Within an optimally tuned hybrid (PBE-based), O3TiTl2 [#62] is found to have a tuned share of exact exchange at short range of 19.0 % and a spread of the Wannier function that it's tuned on of 1.71 Å².

Measurements on FOY (R-3m) find a band gap of 7.2 eV (powder). Within PBE0, FOY [#62] is found to have a theoretical band gap of 7.85 eV.